First-principles data

EAM (force field) run on monoclinic Ti4MoAl3 (space group #8), (100) plane strained biaxially by -1% (remark: doubtful) finished: ΔE vs. the undeformed cell = 2.396 meV/atom, direction-averaged in-plane stress σip (positive for tension) = -1.077 GPa
GGA-PBEsol run on rhombohedral Pb2SSe (space group #166) finished: volume per atom = 26.9 Å3/atom
GGA-PBE run on tetragonal Ru4PtNi3 (space group #123) finished: N(E) within ~0.2 eV of EF = 1.432 states/eV per atom
revTPSS run on tetragonal Ga5P2As3 (space group #119), uniaxial strain ε = +1% along [100] finished: computed band gap = 0.77 eV; vs observed: unstrained GaAs0.6P0.4 (alloy, F-43m): band gap 1.91 eV (300 K)
PBE+D3 run on Sn2ZnO3 (space group Cmm2) finished: me* = 0.49 m0
HSE06 hybrid DFT run on trigonal BaCd2P2 (space group #164) finished: computed minimum vertical band gap = 1.404 eV; vs observed: band gap 1.51 eV (extrapolated with Varshni's formula, for 0 K, by photoluminescence)
PBE0@PBE run on rhombohedral Ga2AsBr (space group #160), (0001) plane strained biaxially by -0.5% (remark: doubtful: the step to a band edge, which was taken from another method's bands, may not hold here) finished: computed minimum vertical band gap = 2.395 eV
GFN1-xTB (tight binding) run on trigonal MoSSe (space group #156), (0001) plane strained biaxially by +0.75% (remark: doubtful: it relaxed to a cell whose proportions differ from the given one's by over 8%) finished: me* = 0.79 m0
PBE0@PBE run on WSSe, atomically thin sheet (remark: doubtful) finished: IP = 6.39 eV
DFT-LDA run on orthorhombic Zn3CdS3Se (space group #38) finished: G_VRH = 28.86 GPa, VRH Young's modulus = 76.77 GPa, Hill-averaged Poisson ratio = 0.330, speed of sound (longitudinal, polycrystalline) = 4.852 km s⁻¹, vt (polycrystal) = 2.444 km s⁻¹
GFN1-xTB (tight binding) run on tetragonal SnSi9 (space group #119) finished: volume per atom = 22.8 Å3/atom
GGA-PBE run on hexagonal CrNiAs (space group #189), (0001) plane strained biaxially by -2.4% finished: net magnetization = 0.96 μ_B/atom; vs observed: CrNiAs (P-62m): net moment 0.37 μB/atom (at 4.2 K, from magnetisation, by an Arrott plot, on a polycrystal)